| Compound | Space group | Case | Theory | Remark | Result | measured |
|---|---|---|---|---|---|---|
| zincblende CdS | - | (001) plane strained biaxially by +2.4%, remaining dimensions unchanged | GLLB-SC | - | hole mass (harmonic mean over directions) 0.448 m_e | unstrained CdS (wurtzite, zincblende): hole mass = 0.8 m_e (300 K) |
| rocksalt SrS | - | sheared by +4.5% between the [001] and [110] axes | DFT (PBEsol) | - | hole mass (harmonic mean over directions) 0.536 m_e; shear modulus (Hill average) 34.49 GPa; Young's modulus (Hill average) 85.11 GPa; energy relative to the unstrained cell 4.401 meV/atom; shear stress 1.179 GPa | - |
| RbLiSe | P4/nmm | on the lattice of RbLiS | r2SCAN meta-GGA | - | hole mass (harmonic mean over directions) 0.843 m_e | - |
| C | #227 | +1.6% uniaxial strain parallel to [001] | DFT (PBEsol) | - | hole mass (harmonic mean over directions) 0.337 m_e; energy relative to the unstrained cell 4.519 meV/atom; uniaxial stress, positive in tension 16.40 GPa | C (diamond, Fd-3m): hole mass = 1.1 m_e (single crystal, 1e+16 carriers per cm³, 300 K, type IIb, p-type, optical) |
| InAlN2 | R3m | +3% biaxial strain in the (0001) plane, other dimensions held | revPBE+D3(BJ) | - | hole mass (harmonic mean over directions) 0.319 m_e | - |
| Sr2ZnN2 | #139 | under biaxial strain of +0.75% in the (001) plane | RPBE | doubtful | hole mass (harmonic mean over directions) 0.833 m_e | - |
| In2AlAs3 | #44 | - | DFT-LDA | doubtful: the gap is so narrow that the bands may be inverted | hole mass (harmonic mean over directions) 0.060 m_e | - |
| Na2HgO2 | #139 | under biaxial strain of -4.5% in the (001) plane | r2SCAN meta-GGA | doubtful | hole mass (harmonic mean over directions) 1.879 m_e | - |
| ScAl2N3 | P3m1 | +2% uniaxial strain along [0001] | PBE+D2 | doubtful | hole mass (harmonic mean over directions) 1.037 m_e | - |
| antiperovskite Ca3NBi | - | - | DFT (PBE) | - | hole mass (harmonic mean over directions) 0.117 m_e | - |
| AlBN2 | #115 | (110) plane strained biaxially by +2%, remaining dimensions unchanged | r2SCAN meta-GGA | - | hole mass (harmonic mean over directions) 0.683 m_e; energy relative to the unstrained cell 12.39 meV/atom; mean in-plane stress, positive in tension 12.10 GPa | - |
| antifluorite Na2Se | Fm-3m | - | DFT (PBEsol) | doubtful | hole mass (harmonic mean over directions) 0.730 m_e | - |
| ScAl2GaN4 | #166 | - | DFT (PBEsol) | - | hole mass (harmonic mean over directions) 0.703 m_e | - |
| cubic BN | - | under biaxial strain of -0.5% in the (111) plane | r2SCAN meta-GGA | - | hole mass (harmonic mean over directions) 0.502 m_e; energy relative to the unstrained cell 1.151 meV/atom; mean in-plane stress, positive in tension -5.544 GPa | - |
| Na3As-type Na3Sb | - | under biaxial strain of +2% in the (0001) plane | DFT-LDA | - | hole mass (harmonic mean over directions) 0.179 m_e; energy relative to the unstrained cell 4.117 meV/atom; mean in-plane stress, positive in tension 1.200 GPa | - |
| CdCSe3 | R-3c | - | r2SCAN meta-GGA | doubtful | hole mass (harmonic mean over directions) 0.750 m_e | - |
| SrMoSe4 | I41/a | - | DFT (PBE) | - | hole mass (harmonic mean over directions) 1.065 m_e | - |
| chalcopyrite CuGaTe2 | #122 | - | DFT-LDA | - | hole mass (harmonic mean over directions) 0.105 m_e | CuGaTe2 (I-42d): hole mass = 0.65 m_e (powder, doped, 300 K, density-of-states mass from measured Seebeck and Hall data) |
| Mg2GeO4 | #227 | - | AM05 | doubtful | hole mass (harmonic mean over directions) 0.902 m_e | - |
| berndtite (SnS2) | #164 | under biaxial strain of -1% in the (0001) plane | PBE+D3 | - | hole mass (harmonic mean over directions) 0.782 m_e; energy relative to the unstrained cell 2.100 meV/atom; mean in-plane stress, positive in tension -1.464 GPa | - |
| MgGeN2 | #122 | - | GLLB-SC | - | hole mass (harmonic mean over directions) 0.648 m_e | - |
| ScAlN2 | P4/mmm | +3.6% uniaxial strain along [110], other dimensions held | WC | - | hole mass (harmonic mean over directions) 0.297 m_e | - |
| ScYN2 | R3m | - | DFT (PBEsol) | doubtful | hole mass (harmonic mean over directions) 1.551 m_e | - |
| Cs2AgBiCl6 double perovskite | - | P = 4 GPa | MS2 | - | hole mass (harmonic mean over directions) 0.355 m_e | - |
| antifluorite Li2Te | Fm-3m | +2.4% uniaxial strain along [111], other dimensions held | DFT (PBE) | - | hole mass (harmonic mean over directions) 0.481 m_e; energy relative to the unstrained cell 1.970 meV/atom; uniaxial stress, positive in tension 1.232 GPa | - |
| Ca4SO3 | #221 | - | r2SCAN meta-GGA | - | hole mass (harmonic mean over directions) 0.753 m_e | - |
| InAlP2 | #156 | - | r2SCAN meta-GGA | - | hole mass (harmonic mean over directions) 0.336 m_e | - |
| InGaAlP3 | #156 | +0.8% uniaxial strain parallel to [0001] | r²SCAN+D3(BJ) | - | hole mass (harmonic mean over directions) 0.276 m_e; energy relative to the unstrained cell 0.607 meV/atom; uniaxial stress, positive in tension 1.201 GPa | - |
| Ga2AlP3 | #119 | lattice fixed to that of In2AlP3 | PBE+D3(BJ) | - | hole mass (harmonic mean over directions) 0.167 m_e | - |
| Al3P2Sb | #119 | (001) plane strained biaxially by +1.6%, remaining dimensions unchanged | DFT (PBEsol) | doubtful | hole mass (harmonic mean over directions) 0.263 m_e | - |
| RbBiS2 | R-3m | - | DFT (PBE) | doubtful | hole mass (harmonic mean over directions) 0.840 m_e | - |
| Na3LiO2 | #224 | - | DFT (PBEsol) | doubtful | hole mass (harmonic mean over directions) 1.410 m_e | - |